Computed values

WZ InP, uniaxially strained by +2.4% along [0001] / PET-OMat-S (machine-learned potential) / volume 26.8 Å3/atom; vs lab value: unstrained InP (F-43m): volume 25.27 Å³/atom (diffraction)
Li2NbO6V [R3] / PET-OMat-S (machine-learned potential) / volume 10.4 Å3/atom
CdCl2 [R-3m] / rVV10 / ρ_calc 4.018 g cm⁻³ / average nearest-neighbor distance 2.678 Å / a-axis lattice constant 3.894 Å / cell length c 17.31 Å / ⟨dNN⟩ (Cd site, 6-fold coordination) 2.678 Å; vs lab value: density 4.05 g/cm³ (298 K), a = 3.844, c = 17.489 Å (C19)
TaNiAl2 [I4/mmm] / DFT (PBEsol) / average DOS within approximately ±0.2 eV of the Fermi level 0.874 states/eV per atom / mean Fermi velocity ⟨vF⟩ 2.561 10⁵ m/s
B2GaN2Sb [P3m1] / PET-OMat-S (machine-learned potential) / min. optical phonon freq. at Γ (imag. as negative) 101.1 cm-1
2H-SZn, uniaxially strained by +0.8% along [11-20] / HSE06@PBE / calculated electronic band gap 3.43 eV; vs lab value: unstrained SZn (2H, P63mc): band gap 3.91 eV (2 K, gap at Gamma)
Nb2S3Se [P3m1] / PBE+D3(BJ) / formation enthalpy -1.10 eV/atom
HfO4Ta [Cmmm] / TPSS (remark: doubtful: it includes the strain energy of another functional's geometry) / structural energy difference relative to the R-3m form -83.32 meV atom⁻¹
B2 RhTi [Pm-3m] / AM05 / average DOS within approximately ±0.2 eV of the Fermi level 1.355 states/eV per atom / mean Fermi velocity ⟨vF⟩ 3.564 10⁵ m/s
RuIr [P-6m2] / DFT (PBEsol) / volume 13.7 Å3/atom
Ba2AlTaO6 [Fm-3m] / PW91 / calculated minimum vertical band gap 3.700 eV
B2CaO6Pt [R-3] / DFT (PBE) / directionally averaged hole effective mass (harmonic mean) 2.330 m0
As6Ga5In [P3m1], uniaxially strained by -2% along [0001] / PBE+D3(BJ) / volume 23.7 Å3/atom
MoS8W3 [P-6m2] / PBE0@PBE / calculated electronic band gap 1.96 eV; vs lab value: Mo0.25W0.75S2 (alloy, P63/mmc): band gap 2.27 eV (1 layer, 300 K, scanning tunnelling spectroscopy)
SiSn [R3m], under biaxial strain of -3% in the (0001) plane / DFT (PBE) / volume 26.9 Å3/atom
N2Nb3 [R-3m], under biaxial strain of +1% in the (0001) plane / DFT (PBE) / a-axis lattice constant 3.145 Å / cell length c 22.25 Å / ρ_calc 8.014 g cm⁻³ / average nearest-neighbor distance 2.182 Å / d_min(Nb–first shell) 2.171 Å / distance from niobium to the furthest atom in its first coordination sphere 2.226 Å